| Crystal | Symmetry | System | Functional | Remark | Result | experiment |
|---|---|---|---|---|---|---|
| B2 RuHf | - | uniaxial strain ε = -1.5% along [111] | r2SCAN meta-GGA | - | unit cell dimension a 3.219 angstrom; density 13.92 g/cm3; average nearest-neighbor distance 2.751 angstrom; d_min(Hf–first shell) 2.751 angstrom; distance from hafnium to the furthest atom in its first coordination sphere 2.800 angstrom; average strain perpendicular to the loading direction 0.482 % | unstrained RuHf (Pm-3m): a = 3.233 Å (diffraction) |
| C26H26Br2N2Te3 | P-1 | - | PBEsol+D3(BJ) | doubtful | directional harmonic mean hole mass ⟨1/mh*⟩⁻¹ 3.052 m0 | - |